Computed values

Crystal  Symmetry  Case  Theory  Result  expt.
rhodium tin telluride (Rh$_{2}$SnTe)  #11  (0 0 1) facet  r2SCAN  r²SCAN adsorption energy E$_{ads}$ of molecularly adsorbed H$_{2}$ -0.35 eV  -
ZnLaSbTe  #164  (0001) facet  r2SCAN+rVV10  vacuum work function 5.97 eV  -
Li2MgTi3O8  P213  -  HSE06  theoretical direct band gap 5.09 eV  -
Ti18Al5Sb6N9  Cm  (001) surface  r2SCAN  specific surface energy 0.07 J/m²  -
Bi2OF4  C2/c  (110) surface  r2SCAN+rVV10  valence band maximum below the vacuum level 7.26 eV  -
Al$_{2}$SiO$_{5}$  #15  (1 0 $\bar{1}$) facet  r2SCAN  valence band maximum below the vacuum level 7.28 eV  -
cobalt nickel beryllium germanide (Co$_{3}$Ni$_{2}$BeGe$_{3}$)  #193  (0001) facet  r2SCAN  specific surface energy 1.36 J/m²  -
VMn5Sn10Sb2  F222  (010) surface  RPBE  H adsorption energy (RPBE) -0.17 eV  -
SrPt2As2  I4/mmm  -  r2SCAN  magnetic moment per atom 0.00 μB per atom  -
rubidium rhodium iodide (Rb$_{3}$Rh$_{2}$I$_{9}$)  #167  -  HSE06  theoretical direct band gap 1.92 eV; theoretical band gap including spin-orbit coupling 1.72 eV  -
CdSb$_{2}$O$_{6}$  #136  -  r2SCAN+rVV10  magnetic moment per atom 0.00 μB per atom  -
gamma-P3N5  Imm2  -  r2SCAN+rVV10  bulk modulus B$_{0}$ 152 GPa  bulk modulus 116 GPa (powder, synchrotron XRD in a diamond anvil cell to 32.6 GPa)
Ni$_{2}$PtGa intermetallic  #63  -  r2SCAN  bulk modulus B$_{0}$ 205 GPa  -
Rb$_{4}$Nb$_{4}$SbO$_{24}$B$_{7}$  #1  -  HSE06  theoretical direct band gap 4.55 eV; theoretical band gap including spin-orbit coupling 4.52 eV  -
Cr3Au2Si6  Immm  (001) surface, another cut, no spin  r2SCAN  specific surface energy 1.17 J/m²  -
L12 HfAl3  Pm-3m  -  PBEsol  bulk modulus B$_{0}$ 110 GPa  -
TiTaMo  Cm  (010) surface  r2SCAN  specific surface energy 2.32 J/m²  -
aluminum niobium molybdenum oxide (AlNbMoO$_{6}$)  #65  -  HSE06  theoretical direct band gap 1.45 eV  -
MgSn2O5  Cmcm  -  r2SCAN  magnetic moment per atom 0.00 μB per atom  -
palladium dioxide (PdO$_{2}$)  #58  -  HSE06  theoretical direct band gap 1.91 eV  -
zinc beryllium telluride (ZnBeTe$_{2}$)  #33  -  r2SCAN+rVV10  bulk modulus B$_{0}$ 56 GPa  -
AlGaLiSbO$_{6}$  #33  -  r2SCAN+rVV10  bulk modulus B$_{0}$ 147 GPa  -
chalcopyrite ZnSiAs2  I-42d  -  DD-r2SCANH with spin-orbit coupling  theoretical band gap 1.77 eV  band gap 1.7 eV
RbReF6  R-3  (11-20) surface  the study of adsorption in HSE06 (starting from r2SCAN's structures)  HSE06-calculated hydrogen adsorption energy ΔE_H -0.54 eV  -
yttrium molybdenum oxide (Y$_{5}$Mo$_{2}$O$_{12}$)  #12  -  r2SCAN  density ρ 5.50 g/cm³; signed distance to the hull of all other phases (positive above) -34 meV/atom; E$_{coh}$ 6.82 eV/atom  -
Ti30Nb6WN39  P-31m  -  r2SCAN  formation energy per atom -1.75 eV/atom  -
Y$_{2}$CClF  #150  -  r2SCAN+rVV10  volume per atom 19.1 Å^3/atom  -
calcium bismuth sulfide (CaBi$_{6}$S$_{9}$)  #162  -  r2SCAN+rVV10  density ρ 5.99 g/cm³; signed distance to the hull of all other phases (positive above) 118 meV/atom; E$_{coh}$ 3.39 eV/atom; electronic density of states at the Fermi level N(E$_{F}$) 0.33 per eV per atom  -
lanthanum ruthenium indium hydride (LaRuInH$_{2}$)  #194  (0001) facet  r2SCAN  vacuum work function 2.04 eV  -
strontium cobalt germanide (SrCoGe$_{2}$)  #63  (0 0 1) facet  r2SCAN  specific surface energy 0.91 J/m²  -
scandium niobium aluminum silicide (Sc$_{2}$Nb$_{3}$Al$_{2}$Si$_{2}$)  #62  -  r2SCAN  shear modulus of elasticity 78 GPa; elastic modulus (E) 196 GPa  -
MoNiPd intermetallic  #59  neutral nickel monovacancy, Ni-rich  r2SCAN  defect formation energy 2.08 eV  -